Simulation summary

[DFT-PBEsol] CdHgSSe (R3m): average volume per atom = 26.9 Å3/atom
[GFN1-xTB (tight binding)] CuPt-ordered Ga0.5Al0.5As (R3m, rhombohedral): average volume per atom = 24.4 Å3/atom
[WC] cubic Ga5Ca (F-43m, cubic): average volume per atom = 19.8 Å3/atom
[DFT-PBEsol] tetragonal TaYO4 (P4/nbm, tetragonal): average volume per atom = 11.9 Å3/atom [experiment: TaYO4 (P2/c): volume = 12.21 Å³/atom (diffraction)]
[PET-MAD-S 1.6 (machine-learned potential)] hexagonal Ga3NO3 (P63/m, hexagonal), -2.4% biaxial strain in the (10-10) plane: average volume per atom = 12.7 Å3/atom
[MACE-MPA-0 (machine-learned potential)] SnSi4C2Ge3 (Cm): average volume per atom = 17.8 Å3/atom
[TPSS] tetragonal Al2Au2Th (P4/nmm, tetragonal), +1.5% biaxial strain in the (110) plane: average volume per atom = 20.4 Å3/atom
[rSCAN] gamma-CuI (F-43m, cubic): average volume per atom = 27.7 Å3/atom [experiment: volume = 27.74 Å³/atom (diffraction)]
[DFT-PBE] rhombohedral SnTiCd2O6 (R3, rhombohedral): average volume per atom = 12.9 Å3/atom
[EAM (force field)] Zr2Ti2CoPt (C2/m), +2% biaxial strain in the (100) plane: average volume per atom = 17.9 Å3/atom
[DFT-PBEsol] Chevrel-phase SnMo6S8, +1.6% uniaxial strain along [0001]: average volume per atom = 18.0 Å3/atom [experiment: unstrained SnMo6S8 (R-3): volume = 18.54 Å³/atom (diffraction)]
[DFT-PBE] YGaAl4N6 (Cm), +1% biaxial strain in the (001) plane: average volume per atom = 12.1 Å3/atom